Computed values

1. FeMnPd [Cm]: vdW-DF net magnetic moment μ 0.00 μB/atom
2. FeSn2W [P21]: SCAN net magnetic moment μ 0.58 μB/atom
3. Al2PtTi [Fm-3m], at 4.5 GPa: DFT-PBE net magnetic moment μ 0.00 μB/atom
4. EuMg2Sb2 [P-3m1], at 6 GPa: DFT-r2SCAN net magnetic moment μ 1.40 μB/atom; vs measured: EuMg2Sb2 (trigonal CaAl2Si2-type, P-3m1) at ambient pressure: saturation moment per atom = 1.4 μB (single crystal, in a saturating field, 1.8 K, isothermal magnetization up to 5.5 T)
5. AlB2-type Ni2Th, on the lattice of ThCu2: DFT-PBEsol net magnetic moment μ 0.00 μB/atom
6. Fe2MnNi9 [Cmmm], +3% biaxial strain in the (100) plane, other dimensions held: DFT-PBEsol net magnetic moment μ 1.22 μB/atom
7. Mn2NaO4Sc [P4/nmm]: PBE+U net magnetic moment μ 0.00 μB/atom
8. Fe3C [Pnma], -1.6% biaxial strain in the (001) plane: DFT-PBEsol net magnetic moment μ 1.21 μB/atom; vs measured: unstrained Fe3C (cementite, Pnma): saturation moment per atom = 1.2 μB (291 K, average per Fe atom at 18 C)
9. ilmenite-type MnNiO3, +0.8% biaxial strain in the (0001) plane: PBEsol+U net magnetic moment μ 0.20 μB/atom; vs measured: unstrained MnNiO3 (R-3): saturation moment per atom = 0.088 μB (298 K, room temperature, not ground state)
10. FInMnO5Sr2 [Pmmm]: HSEsol (remark: not the ground state) net magnetic moment μ 0.31 μB/atom
11. CrCuTe2 [P4/mmm]: DFT-r2SCAN net magnetic moment μ 0.90 μB/atom
12. AlC2CuMn6 [P4/mmm]: DFT-PBE net magnetic moment μ 1.03 μB/atom
13. CaMnO2S [P4/mmm], at 4 GPa: DFT-PBE net magnetic moment μ 0.00 μB/atom
14. As4Co4V5 [I4/m]: DFT-PBE net magnetic moment μ 0.00 μB/atom
15. CoO6P2 [P42/mnm]: DFT-PBE net magnetic moment μ 0.33 μB/atom
16. Cl3CoCs [P63/mmc]: HSE03 net magnetic moment μ 0.60 μB/atom
17. Pb2TiRuO6 [Pmm2], +0.8% biaxial strain in the (001) plane: DFT-r2SCAN net magnetic moment μ 0.20 μB/atom
18. Mn2Ni9Pt [P4/mmm]: SCAN net magnetic moment μ 1.16 μB/atom
19. MgFe2O4 [I41/amd], +2.4% biaxial strain in the (100) plane: DFT-r2SCAN net magnetic moment μ 0.00 μB/atom; vs measured: unstrained MgFe2O4 (alloy, Fd-3m): saturation moment per atom = 0.1668 μB (10 K, magnetometry to 90 kOe)
20. Ca3Mn2InO8 [Pmm2]: DFT-r2SCAN net magnetic moment μ 0.50 μB/atom
21. GeMnO3 [R3c]: DFT-PBEsol (remark: not the ground state) net magnetic moment μ 1.00 μB/atom
22. Ba3Mn2O8 [R-3m]: revPBE net magnetic moment μ 0.31 μB/atom
23. CoPt2Rh [C2/m], -2% uniaxial strain along [001]: DFT-PBE net magnetic moment μ 0.78 μB/atom
24. B2CoFe [Pmn21], -1.5% biaxial strain in the (010) plane: DFT-PBE net magnetic moment μ 0.30 μB/atom
25. FeNbAs2Cl2 [P-6m2], +2% biaxial strain in the (0001) plane: PBE+D3(BJ) net magnetic moment μ 0.07 μB/atom
26. CdMnTe2 [P3m1]: DFT-PBEsol (remark: not the ground state) net magnetic moment μ 1.25 μB/atom
27. Mn6SSe4Te [P3m1], on the lattice of Zn6SSe4Te: DFT-PBEsol net magnetic moment μ 2.27 μB/atom
28. PdNi5Sn2 [Pmm2], on the lattice of PdAg5Sn2: RPBE net magnetic moment μ 0.17 μB/atom
29. Fe2O4Pb [Cc], +1.5% shear strain between [010] and [001]: DFT-PBE net magnetic moment μ 0.00 μB/atom
30. FeLa2O6Sc [P4/mmm]: AM05 net magnetic moment μ 0.25 μB/atom
31. MnNi3Pt2 [P4/mmm]: LAK net magnetic moment μ 1.17 μB/atom
32. NiAs-type CrSb: DFT-r2SCAN net magnetic moment μ 1.55 μB/atom